Computed values

Crystal; Space group; Case; Theory; Computed band gap [eV]; measured
PbSiP2; No. 160; -; r2SCAN+rVV10; 0.5; -
LiCdBi; No. 216; -; DFT (PBEsol); 0.0; -
ordered Hg0.5Zn0.5S; No. 186; +2.4% [11-20] uniaxial strain, lateral dimensions fixed; GLLB-SC; 1.2; -
CuAu-ordered Al0.5Ga0.5As; No. 115; -; HSE03; 1.7; -
TaNbS3Se; P3m1; -; DFT (PBEsol); 0.0; -
Cu3TaAs2I2; No. 35; -1.5% (010) biaxial strain; DFT (PBE); 0.4; -
AuCu3-type YIn3; No. 221; -; SCAN; 0.0; band gap = 0 eV (L1_2, a metal, no gap)
NaInO2; No. 166; -; HSE06@PBE; 3.3; optical gap = 3.85 eV (from a Tauc plot, at an unstated temperature, by diffuse reflectance, on a powder)
ordered Mg0.5Cd0.5Te; No. 160; -; hybrid DFT (HSE06); 2.0; -
CsCl-type RbI; No. 221; using the KI cell parameters; HSE06@PBE; 4.5; unstrained RbI (phase not stated): band gap = 6.26 eV (10 K)
W2MoGeSi5; No. 8; +1% (100) biaxial strain; r2SCAN+rVV10; 0.0; -
Ti4WCN4; No. 44; -; DFT (PBEsol); 0.0; -
Sn3GeO4; Cm; -; DFT-LDA; 1.2; -
ordered Mg0.5Zn0.5S0.5Se0.5; No. 25; -; WC; 1.8; -
CaAl2Si2-type BaCd2As2; P-3m1; -; DFT (PBE); 0.3; band gap = 0.4 eV (CaAl2Si2-type trigonal, ceramic, four-probe electrical resistivity versus temperature)
HfTaNiSi2; I-4m2; -; DFT-LDA; 0.0; -